Calculated properties

Calculations on a P_S center (site 2 of 2) in ordered SnS0.8Se1.2 [P-3m1] (8.33% P doping) with PBE+D3(BJ) yield a length of lattice vector a of 3.793 Å, a length of lattice vector c of 28.84 Å, an average bond length at the dopant site (3 nearest neighbors) of 2.623 Å and a change in average atomic volume of -1.607 %.
With DFT (PBE), we obtain for the (010) surface of KCNS [Pbcm] (9.9 Å film) a computed lowest direct band-gap energy E_dir of 4.273 eV.
With TPSS, we obtain for a Sb_P center in filled skutterudite LaOs4P12 (1-in-24 replacement) (remark: doubtful) a DOS near E_F (about ±0.4 eV) of 0.223 states/eV per atom.
With HSE03, we obtain for ordered Ge0.5Si2.5N4 [I-4] a computed max. energy gap near E_F of 4.849 eV and a computed energy gap between occupied and unoccupied states of 4.849 eV.
Calculations on Ge4SSeTe2 [Pm] with rev-vdW-DF2 (remark: doubtful) yield a reciprocal of the direction-averaged inverse hole effective mass of 0.405 m_0.
Calculations on L12 LaTl3(1 1 1) surface (thickness t = 8.3 Å) with PW91 (remark: doubtful: it includes the strain energy of another functional's geometry) yield a surface energy per unit area of 0.56 J/m^2.
Calculations on NbW2Mo3 [C2/m] with MACE-MPA-0 (machine-learned potential) yield an atomic volume of 16.2 Å3/atom.
Calculations on a sheet of ordered Sb2S1.5Te1.5 [Cm] (1 monolayer) with r2SCAN+D3(BJ)-ATM yield a computed band gap of 1.12 eV.
Calculations on wolframite InTaO4(0 1 0) surface (thickness t = 17.4 Å) with DFT (LDA) yield an ionization potential (IP) of 7.36 eV.
With DFT (r2SCAN), we obtain for a Ta_W center (site 1 of 3) in ordered W0.75Mo0.25O3 [P4] (1-in-6 replacement) (remark: doubtful: the moment doesn't fit the electron count, so bands are partly filled on this k-mesh) a total spin magnetic moment of the cell of 0.555 μB and a maximum spin magnetic moment on a single atom of 0.066 μB.
Calculations on a Cu_Pd center (14-fold site) in TiWPd2Si4 [P4/mmm] (1-in-8 replacement) with PET-OMAD-S (machine-learned potential) yield a substitutional energy of 0.98 eV.
With DFT (PBEsol), we obtain for a V_Al^{×} center (5-fold site) in Al2O3 [R3m] (supercell of 35 atoms) a total spin magnetic moment of the cell of 2.926 μB and a maximum spin magnetic moment on a single atom of 0.372 μB.
With DFT (PBE), we obtain for the (010) surface of W2Ag [Fmmm] (6.6 Å film) a DOS near E_F (about ±0.2 eV) of 0.822 states/eV per atom.
With PBE+D3(BJ), we obtain for a sheet of HfNCl [R-3m] (1 layer) an EA of 4.29 eV.
Calculations on a sheet of As2Te3 [C2/m] (1 monolayer) with r2SCAN+D3(BJ) yield an electron effective mass m* of 0.12 m_0.
Calculations on CdZn5S4Te2 [Cm] with PBE+D3(BJ) (remark: doubtful: it includes the strain energy of another functional's geometry) yield a ΔH_f of -0.63 eV atom⁻¹.
With PET-OMAD-S (machine-learned potential), we obtain for an As_Te center (3-fold site) in a sheet of GeIn2Te4 (1-in-16 replacement) a substitutional energy of 1.09 eV.
With DFT (LDA), we obtain for a V_Hg^{×} center in CsCl-type LiHg [Pm-3m] (32-atom simulation cell, Hg-rich chemical potentials) (remark: doubtful: it includes the strain energy of another functional's geometry) a formation energy E_f of 1.15 eV.
Calculations on a neutral Cu vacancy (site 1 of 2) in NaLiCu2O4 [P-1] (24-atom cell) with AM05 yield a total spin magnetic moment of the cell of 3 μB and a maximum spin magnetic moment on a single atom of 0.551 μB.
With rSCAN, we obtain for Pb10ZnCdTe12 [C2/m] a computed band gap of 0.45 eV.
With DFT (PBEsol), we obtain for a neutral Se vacancy (next to 3 Bi and 3 In) in a sheet of BiInSe3 (35-atom cell, from the pure elements) a formation energy E_f of 1.76 eV.
With DFT (PBEsol), we obtain for a K_Ba center in BaFe2PAs [I4mm] (1-in-5 replacement) a substitutional energy of 1.47 eV.
Calculations on a B_i^{×} center in Ti2HfCN2 [P3m1] (supercell of 24 atoms) with DFT (r2SCAN) yield a max. displacement of host atoms of 0.519 Å.
With DFT (PBE), we obtain for a neutral Ca-on-Pt antisite in CaPtO3 [Cmcm] (30-atom cell) a maximum spin magnetic moment on a single atom of 0.272 μB.
With DFT (r2SCAN), we obtain for a vanadium dopant on a Ti site (4-fold site) in ordered Zr0.5Ti0.5O2 [Cm] (25% V doping) a total spin magnetic moment of the cell of 1 μB and a maximum spin magnetic moment on a single atom of 0.982 μB.
Calculations on CdHgSeTe(11-20) surface [P3m1] (thickness t = 8.8 Å) with DFT (LDA) yield an avg. NN distance r_NN of 2.622 Å, a separation of the film's two opposite outermost atomic planes of 7.377 Å and a minimum nearest-neighbour distance of 2.550 Å.
In the lab, SiO2 (C2221) shows a volume of 15.08 Å³/atom (diffraction). Calculations on orthorhombic tridymite (SiO2) [C2221] with DFT (PBE) yield an atomic volume of 15.7 Å3/atom.
Calculations on Ti3Mo5N8 [Pmm2] with DFT (PBEsol) yield a DOS near E_F (about ±0.4 eV) of 0.324 states/eV per atom.
Calculations on P substituting for S (site 5 of 5) in Sn4S7Se [Pm] (7.14% P) with PBE+D3(BJ) (remark: doubtful: the moment doesn't fit the electron count, so bands are partly filled on this k-mesh) yield a total spin magnetic moment of the cell of 0.624 μB and a maximum spin magnetic moment on a single atom of 0.136 μB.
With DFT (PBE), we obtain for Li3Mg2 [C2/m] a length of lattice vector a of 14.35 Å, a lattice parameter b of 4.803 Å, a length of lattice vector c of 3.027 Å, a density of 1.113 g/cc, an avg. NN distance r_NN of 2.938 Å and a conventional-cell β of 97.05 degrees.
Calculations on CuTe2Br(0 1 0) surface [P21/c] (thickness t = 7.2 Å) with BLYP+D3(BJ) yield an ionization potential (IP) of 5.13 eV.
With DFT (PBE), we obtain for PtNiSi2(1 0 0) surface [Pmn21] (thickness t = 5.3 Å) an E_vac − E_F of 4.68 eV.